Computed values

We ran r2SCAN on the tetragonal Tl₂PtCl₄Br₂ (101) surface in I4/mmm, tetragonal (11.4 Å slab) and found that its surface energy per unit area is 0.1 J/m2.

When trigonal ordered In₀.₅Al₀.₅As₀.₇₅Sb₀.₂₅ in P3m1, trigonal is calculated with r2SCAN, the calculated largest energy gap near the Fermi level is 0.577 eV and the calculated occupied-unoccupied gap is 0.577 eV.

We ran mBEEF on Sb incorporated on the Si sublattice (SbSi) (site 1 of 4) in trigonal ordered Sn₀.₂Si₀.₈C in P3m1, trigonal (substituted fraction x = 1/16) (remark: doubtful: it includes the strain energy of another functional's geometry) and found that its energy of substitution is 4.4 eV.

We ran PBEsol on A15 Nb3Sn in Pm-3n and found that its E_f is -0.2 eV atom⁻¹. As measured, NbSn0.3333 (alloy, Pm-3n) has a formation enthalpy of -21.59 kJ/mol (298 K, Knudsen effusion mass spectrometry at high temperature).

When rhombohedral Hf₃Ru₄Al in R3̄m, rhombohedral is calculated with r2SCAN, the length of lattice vector a is 4.493 angstrom and the lattice constant c is 21.95 angstrom.

We ran PBEsol on the orthorhombic Zr₂InN (001) surface in Cmcm, orthorhombic (4.6 Å slab) and found that its density of states N(E) averaged over approximately E_F ± 0.2 eV is 0.587 states/eV per atom.

When the rhombohedral KIrS₂ (112̄0) surface in R3m, rhombohedral (12.9 Å slab) is calculated with HISS+SOC, the CBM depth below vacuum is 2.4 eV.

We ran r2SCAN+D3(BJ) on Sb substituting for P in Cu3PSe4 in I-42m (1 in 5) and found that its energy of substitution is 0.0 eV.

We ran PBEsol on a (001) film of LaPdGe2 (about 9 Å thick) and found that its calculated band gap is 0.0 eV.

We ran PET-MAD-S 1.6 (machine-learned potential) on the trigonal ScGaAl₂O₆ (101̄0) surface in P3̄m1, trigonal (8.2 Å slab) and found that its surface energy per unit area is 1.3 J/m2.

We ran HISS on N incorporated on the C sublattice (NC) (site 6 of 8) in monoclinic TiSi₇C₈ in Cm, monoclinic (substituted fraction x = 1/16) and found that its calculated largest energy gap near the Fermi level is 2.146 eV, its calculated occupied-unoccupied gap is 0.642 eV, its total magnetization of the cell is 1 μ_B and its largest atomic spin magnetic moment is 0.372 μ_B.

When the (111) surface of Ti3Ga in Pm-3m (6.9 Å film) is calculated with WC (remark: doubtful: it includes the strain energy of another functional's geometry), the surface energy per unit area is 2.2 J/m2.

When the (110) surface of CaNbO4 in P-1 (3.7 Å film) is calculated with PBEsol, the surface energy per unit area is 0.6 J/m2.

When the hexagonal YPtSn (101̄0) surface in P6̄2m, hexagonal (19.3 Å slab) is calculated with LDA (remark: doubtful: it includes the strain energy of another functional's geometry), the surface energy per unit area is 1.5 J/m2.

When monoclinic PtGeSb in P2₁/c, monoclinic is calculated with PET-OMat-S (machine-learned potential), the atomic volume is 21 Å^3/atom.

We ran PBEsol on the monoclinic FeCr₂Se₄ (110) surface in C2/m, monoclinic (13.6 Å slab) and found that its calculated band gap is 0.0 eV.